First-principles data

Task: estimate the DFT-r2SCAN result for GaCoFe$_{14}$ (Cmmm, no. 65) (wavelength: 633, thickness: 10).
Answer: lowest plasma energy ħω_p over all polarisations 4.83 eV, plasma frequency anisotropy ω$_p$,mid/ω$_p$,max along the principal axes 0.94, reflectance R at λ = 633 nm 55 %, −ε$_1$/ε$_2$ at 633 nm 0.16, L* 78 and red–green coordinate a* 1

Q: What does r²SCAN+rVV10 give for Cd$_5$Te$_4$Se (R3m, no. 160)?
A: The calculated electronic band gap is 0.82 eV.
Measurements on Cd5Te4Se (alloy, F-43m) find a band gap of 1.43 eV (photoluminescence).

Q: What does r²SCANh give for paraelectric SBT (I4/mmm, no. 139)?
A: The cell volume per atom is 13.3 A^3/atom.
Experimentally, SrBi2Ta2O9 (I4/mmm) has a volume of 13.85 Å³/atom (diffraction).

Q: What does rev-vdW-DF2 give for cadmium metagermanate ilmenite?
A: The net spin moment is 0.00 Bohr magnetons per atom.

Q: What does DFT-r2SCAN give for Na2CuO2 (Immm)?
A: The net spin moment is 0.00 Bohr magnetons per atom.

Task: estimate the DFT-r2SCAN result for Ca$_2$V$_2$O$_7$ (calcium pyrovanadate) (P$\bar{1}$, no. 2) (remark: without LO-TO splitting).
Answer: highest-frequency Γ mode without LO–TO splitting 963 1/cm

Task: estimate the DFT-HSE06 result for BeCsCl$_3$ (R3m, no. 160).
Answer: calculated electronic band gap 6.64 eV

Q: What does r²SCANh, of the electrons alone, at long wavelengths give for Mg4HgS5 (R3m)?
A: The linear birefringence is 0.056 and the RI is 2.076.

Q: What does r²SCAN with independent particles and HSE06's gap, where absorption reaches 1 per μm give for CaSiP$_2$ (I$\bar{4}$2d, no. 122) (remark: by direct transitions alone, 0.80 eV above the indirect gap)?
A: The E(α = 1 μm⁻¹) is 2.80 eV.

Q: What does an index that was given by hand give for wolframite-type scandium orthoniobate (gap: HSE06, wavelength: 193, period: 100, width: 30, height: 150) (remark: with an index that was given by hand)?
A: The extinction ratio of the wire grid at 193 nm is 30.9 dB, the wire-grid polarizer transmittance at 193 nm is 21 %, the Re(ñ) of the film at 193 nm is 2.68 and the extinction coefficient k of the film at 193 nm is 0.84.

Task: estimate the r²SCAN+U result for ScCrO$_3$ (scandium chromite) (R3c, no. 161).
Answer: modulus of elasticity in shear 98 GPa and elastic modulus (E) 254 GPa

Q: What does DFT-r2SCAN give for Cu22Si7 (Fm-3m)?
A: The cell volume per atom is 12.4 A^3/atom.

Q: What does r²SCAN+rVV10 give for the (310) surface of B2 ScAl (Pm-3m)?
A: The electron work function is 3.67 eV.

Task: estimate the r²SCAN0 result for Mg(IO$_3$)$_2$·H$_2$O (P2$_1$/c, no. 14).
Answer: net spin moment 0.00 Bohr magnetons per atom

Task: estimate the isotropic Eliashberg theory in r²SCAN result for Al$_2$Ga$_2$SmCa (Imm2, no. 44).
Answer: isotropic Migdal–Eliashberg critical temperature 1.7 K

Q: What does DFT-r2SCAN give for BiLiSi$_2$O$_6$ (C2/c, no. 15)?
A: The LTC in the direction of easiest heat flow at room temperature from the phonon Boltzmann equation at the r2SCAN level is 3.34 W/m-K.

Task: estimate the r²SCAN's bands fitted to HSE06's (with spin-orbit coupling) result for AlIn$_3$P$_4$ (I$\bar{4}$2m, no. 121) (temperature: 900, bands: hse06, carriers: holes, doping: 19).
Answer: HSE06 band gap of the underlying bands, including spin–orbit coupling 2.02 eV

Q: What does an optimally tuned hybrid with spin-orbit coupling give for corundum-type Nb$_2$Mg$_4$O$_9$?
A: The calculated electronic band gap is 6.26 eV.

Q: What does DFT-r2SCAN give for MgNd$_2$Ge$_2$ (P4/mbm, no. 127) (remark: 4f moments left out)?
A: The net spin moment is 0.00 Bohr magnetons per atom.

Task: estimate the DFT-r2SCAN result for Ga$_4$CuPd$_3$ (R3, no. 146).
Answer: cell volume per atom 14.5 A^3/atom

Task: estimate the DFT-r2SCAN result for Ag$_4$TeSe$_2$ (C2/m, no. 12).
Answer: modulus of elasticity in shear 12 GPa and elastic modulus (E) 32 GPa

Task: estimate the DFT-r2SCAN result for the (001) surface of TlV3O8 (P21/m).
Answer: surface energy σ 0.14 J m-2

Q: What does DFT-r2SCAN give for NiFeAs$_4$ (P2$_1$/c, no. 14)?
A: The density is 7.23 g cm⁻³, the formation energy with respect to competing phases is 18 meV atom⁻¹, the E$_{coh}$ per atom is 3.67 eV atom⁻¹ and the DOS(E$_F$) is 0.16 per eV per atom.
Experiment gives Fe0.5Ni0.5As2 (alloy, loellingite, Pnnm) a density of 7.28 g/cm³.

Task: estimate the rev-vdW-DF2 result for Ga$_6$HfY (P4/mmm, no. 123).
Answer: ΔH$_f$ -0.46 eV atom⁻¹

Q: What does DFT-r2SCAN give for Ho$_3$As$_2$S (Immm, no. 71)?
A: The cell volume per atom is 22.9 A^3/atom.

Task: estimate the DFT-r2SCAN result for Cu$_4$Pr$_2$CaP$_4$ (C2/m, no. 12) (remark: 4f moments left out).
Answer: net spin moment 0.00 Bohr magnetons per atom

Q: What does r²SCAN+U give for MoF$_3$ (molybdenum(III) fluoride) (R$\bar{3}$c, no. 167)?
A: The maximum local magnetic moment is 1.75 Bohr magnetons, the magnetization is 0.00 T and the energy of the lowest non-ferromagnetic order relative to the ferromagnetic state is -12 meV per magnetic atom.
When MoF3 (R-3c) is measured, the ordered moment is 3 μB (rhombohedral VF3 type, for Mo, approximate, neutron diffraction).

Q: What does Boltzmann equation in the hybrid HSE06 give for Y2O2(O2) (C2/m)?
A: The off-diagonal share of the lattice thermal conductivity at room temperature in an HSE06 BTE calculation is 1.16 %, the κ$_{lat}$ anisotropy (most conductive over least conductive direction) at room temperature in HSE06 is 1.18, the lowest principal lattice thermal conductivity κ$_{lat}$ at room temperature with the HSE06 hybrid functional is 15.11 W/m-K, the HSE06 average phonon linewidth-to-frequency ratio at room temperature is 1.2 % and the HSE06-BTE ⟨κ$_l$⟩ at room temperature is 16.93 W/m-K.

Q: What does r²SCAN+rVV10 give for Sr3SbBO3 (P63/mmc)?
A: The ΔH$_f$ is -2.62 eV atom⁻¹.

Q: What does G₀W₀@r²SCAN give for LiSb$_4$Te$_7$ (P$\bar{3}$m1, no. 164)?
A: The G0W0 band narrowing at the Fermi level (r2SCAN starting point) is -1 %, the occupied bandwidth from G₀W₀ on top of r²SCAN is 5.53 eV and the Fermi-level renormalisation factor Z from single-shot GW on r²SCAN is 0.717.

Task: estimate the r²SCAN+rVV10 result for Y$_2$Ge (Pnma, no. 62).
Answer: net spin moment 0.62 Bohr magnetons per atom

Task: estimate the linear response in r²SCAN result for OsScB$_2$ (Pnma, no. 62).
Answer: electron-phonon interaction constant λ 0.54